DFT results

| compound | space group | case | method | remark | result | experiment |
|---|---|---|---|---|---|---|
| SnMn2NiO6 | #146 | (0001) plane strained biaxially by +1.5% | HSE03 | - | theoretical energy band gap 0.48 eV | - |
| Pb5C4Ge | #156 | P = 3 GPa | r2SCAN meta-GGA | - | theoretical energy band gap 0.00 eV | - |
| PbTiO3 (lead titanate) | #160 | - | r2SCAN0 | - | theoretical minimum direct band gap 4.705 eV | - |
| TiSi2C3 | #119 | (001) plane strained biaxially by +1% | r2SCAN meta-GGA | - | volume 11.4 Å^3/atom | - |
| ordered Hf0.5Zr0.5S2 | #10 | (100) plane strained biaxially by +1% | GGA-PBEsol | - | theoretical minimum direct band gap 0.824 eV | - |
| FePd (iron palladium) | #221 | - | MACE-MPA-0 (machine-learned potential) | not the ground state | volume 14.4 Å^3/atom | - |
| ordered K0.5Rb0.5BiF4 | #10 | - | HSE06+D3(BJ)-ATM | - | theoretical minimum direct band gap 6.144 eV | - |
| HgTe (mercury telluride) | #154 | - | GGA-PBE | - | volume 33.7 Å^3/atom | HgTe (F-43m): volume 34.01 Å³/atom (diffraction) |
| NbTi2O6 | P-3m1 | - | GGA-PBE | - | volume 9.8 Å^3/atom | - |
| AlRuZrMg | #216 | - | GGA-PBEsol | - | DOS within ~0.2 eV of E_F 0.743 states/eV per atom; average v_F 3.389 10⁵ m/s | - |
| calcite-type aluminum orthoborate | - | - | GGA-PBE | - | volumetric mass density 3.487 g/cc; mean nearest-neighbour distance 1.498 angstrom; a-axis length 4.507 angstrom; lattice constant c 13.93 angstrom; average distance from the Al site to its 6 nearest neighbors 1.948 angstrom | a = 4.464, c = 13.745 Å (diffraction) |
| Au2PbP2 | Cmcm | - | PET-OMAD-S (machine-learned potential) | - | ΔE_f -0.15 eV/atom | - |
| NbTaO5 | #6 | [001] axis strained uniaxially by +2% | GW (G₀W₀@PBE) | - | theoretical minimum direct band gap 4.234 eV | - |
| CdZr2 | #139 | - | GGA-PBE | - | lowest zone-center optical phonon frequency (negative if imaginary) 94.40 cm⁻¹ | - |
| zinc-blende ZnS | #216 | - | PET-OMat-S (machine-learned potential) | - | ΔE (vs. P63mc phase) -0.30 meV atom⁻¹ | - |
| SnHfSe4 | #164 | - | r2SCAN+rVV10 | - | incompressibility 33 GPa | - |
| HfZrGe2O8 | I-4 | +1.5% biaxial strain in the (001) plane, other dimensions held | GGA-PBEsol | - | mean nearest-neighbour distance 1.856 angstrom; shortest Hf–neighbor distance in the first coordination shell 2.152 angstrom; longest Hf bond length in the first coordination shell 2.261 angstrom | - |
| ordered In0.5Al0.5P0.5As0.5 | #25 | - | revPBE | - | theoretical minimum direct band gap 0.998 eV | - |
| ordered Ga0.25Al0.75N | #156 | [0001] axis strained uniaxially by -0.8% | GGA-PBEsol | - | lowest zone-center optical phonon frequency (negative if imaginary) 130.8 cm⁻¹; mean electronic dielectric constant ε_∞ 4.824; n_∞ (orientational average) 2.196; signed birefringence (n_ε − n_ω) 0.041 | - |
| GeBiSbTe4 | - | ultrathin sheet, ε = +3% along the shortest lattice translation, zero transverse strain | HSE06@PBE | doubtful | E_vac − E_CBM 4.23 eV | - |
| ordered TiSi0.75Ge0.25 | #10 | (100) plane strained biaxially by +2% | PET-OMAD-S (machine-learned potential) | - | volume 14.5 Å^3/atom | - |
| Hf2TaTiO8 | P-4m2 | - | r2SCAN meta-GGA | doubtful | DOS within ~0.4 eV of E_F 0.272 states/eV per atom; spin polarization near E_F 44.08 % | - |
| In3Mg | #123 | optimized from a Cmmm geometry | SevenNet-l3i5 (machine-learned potential) | - | stiffness matrix element C11 38.36 GPa; stiffness matrix element C12 32.96 GPa; stiffness matrix element C13 31.42 GPa; stiffness matrix element C33 38.34 GPa; stiffness matrix element C44 -0.60 GPa; ΔE (vs. P4/mmm phase) 0.00 meV atom⁻¹ | - |
| ordered Si0.375Ge0.625 | #215 | (001)-plane biaxial strain: +1%, cell clamped out of plane | DFT-LDA | - | lowest zone-center optical phonon frequency (negative if imaginary) 91.60 cm⁻¹ | - |